Computed values

Within r2SCAN+rVV10, MgPTe3 in #12 is found to have an in-plane effective electron mass m*e,∥ of 0.37 m_e, an electron DOS effective mass of 0.77 m_e, a 300 K effective density of conduction-band states NC of 1.7e+19 cm⁻³, an energy offset of the second conduction band from the first of 0.16 eV, a hole effective mass of 0.66 m_e and an in-plane hole mass of 0.48 m_e.
Within r²SCAN, K2WO2F4 in #12 is found to have a mean atoms-in-molecules (AIM) charge on K of 0.90 e, a mean atoms-in-molecules (AIM) charge on W of 3.24 e, a mean atoms-in-molecules (AIM) charge on O of -1.11 e and a mean atoms-in-molecules (AIM) charge on F of -0.71 e.
Within r²SCAN, Li2CoGeS4 in Pc is found to have a maximum local spin magnetic moment μ_spin within a sphere of 2.35 Bohr magnetons and an energy of the most stable non-altermagnetic spin configuration with respect to the most stable altermagnetic one of -1.4 meV per magnetic atom.
When TlTe0.5S1.5 (Pnma) is measured, the smallest direct gap is 1.61 eV (UV/Vis/NIR absorption). ordered TlTe0.5S1.5 in #62 was studied in HSE06, where its calculated smallest direct gap equals 1.91 eV, its calculated E_gap with SO coupling equals 1.60 eV and its calculated SOC-corrected minimum direct gap equals 1.70 eV.
LiAc4CuO8 in #65 was studied in r²SCAN, where its splitting of the top two valence bands equals 0.04 eV.
Within r²SCAN, Ba2MgAl in Imm2 is found to have an on-site magnetic moment m_Al of -0.05 Bohr magnetons.
BaSr2MnO5 in I4/mcm was studied in r2SCAN+U, where its in-plane (ab) hole effective mass equals 4.4 m_e and its effective hole mass along the crystallographic c axis equals 0.79 m_e.
C7H6CdN4S2 in #14 was studied in r2SCAN+rVV10, where its electron occupation of the 4d subshell per cadmium atom equals 10, its band center ε_4d − E_VBM of occupied Cd states equals -6.87 eV, its electron occupation of the 2p subshell per carbon atom equals 2.6, its band center ε_2p − E_VBM of occupied C states equals -4.93 eV, its electron occupation of the 2p subshell per nitrogen atom equals 3.7 and its band center ε_2p − E_VBM of occupied N states equals -3.85 eV.
Sr2ZnP2 in #36 was studied in r2SCAN+rVV10 shifted to the HSE06 gap, where its refractive index along the a axis at 589 nm equals 3.31, its n (E ∥ b, λ = 589 nm) equals 3.32 and its refractive index nc at 589 nm equals 3.38.
Within r²SCAN, Mg2IrP in #38 is found to have a volume-specific absorption cross-section σ_abs/V of a small sphere in H₂O (400–700 nm) of 20 μm²/μm³ and a volume-specific absorption cross-section σ_abs/V of a small sphere in H₂O (700–1350 nm) of 6.1 μm²/μm³.
BaAu2Al2 in C2/c was studied in r²SCAN, where its mean atoms-in-molecules (AIM) charge on Ba equals 1.36 e, its mean atoms-in-molecules (AIM) charge on Au equals -2.33 e and its mean atoms-in-molecules (AIM) charge on Al equals 1.65 e.
Ag3AlS3 in #14 was studied in r²SCAN, where its zz component of the Al electric-field-gradient tensor in its principal axis system equals -1.34 ×10²¹ V/m², its EFG asymmetry parameter η at the Al site equals 0.96, its magnitude of e²qQ/h at the Al site equals 4.74 MHz and its highest pure quadrupole resonance frequency of aluminum equals 1.26 MHz.
Pd2CuSi4 in #166 was studied in r²SCAN (remark: metallic, and in good metals electrons carry most of the heat), where its Pugh's ductility index (B/G) equals 3.81, its longitudinal sound velocity equals 5.61 km/s, its transverse acoustic velocity equals 2.48 km/s, its vm equals 2.79 km/s, its characteristic Debye temperature Θ equals 336 K and its κ_min equals 0.96 W/mK.
Ti5O9 in #1 was studied in r2SCAN+U, where its VBM offset between the two spin channels equals 2.78 eV and its fully spin-polarised energy range at the bottom of the conduction band equals 0.14 eV.
SrRh2Zn2 in #139 was studied in r²SCAN, where its CIELAB lightness L* equals 80, its CIELAB a* equals 0.00, its colour coordinate b* equals 1 and its CIELAB chroma C* equals 1.
Within HSE06, AlAsBr6 in #12 is found to have a calculated bandgap energy of 3.42 eV.
Within r²SCAN, Ca2MnNi3As4 in #115 is found to have a magnetization M of 0.39 μ_B/atom.
Li2LaNpF8 in I-4 was studied in HSE06, where its calculated smallest direct gap equals 4.08 eV.
ordered VI0.5Cl2.5 in #1 was studied in r2SCAN+U+rVV10, where its electron DOS effective mass equals 23 m_e, its 300 K effective density of conduction-band states NC equals 2.8e+21 cm⁻³, its energy separation to the next conduction band of the same spin equals 0.02 eV, its hole effective mass equals 11 m_e, its hole density-of-states effective mass equals 7.3 m_e and its effective density of states in the valence band at 300 K equals 5e+20 cm⁻³.
Within HSE06, KAsP2S6 in #4 is found to have a calculated bandgap energy of 3.17 eV.
KMgCrF6 in #163 was studied in r2SCAN+U, where its mn* parallel to the (001) plane equals 21 m_e.
Within r²SCAN, CuAuO2 in #166 is found to have a DOS at the Fermi level of 0.18 per eV per atom.
CsRb2MoF6 in #14 was studied in r2SCAN+U, where its net magnetization equals 0.17 T.
MgZr4C3 in #166 was studied in r²SCAN, where its shortest Zr–C distance equals 2.25 Å and its shortest Mg–Zr distance equals 3.32 Å.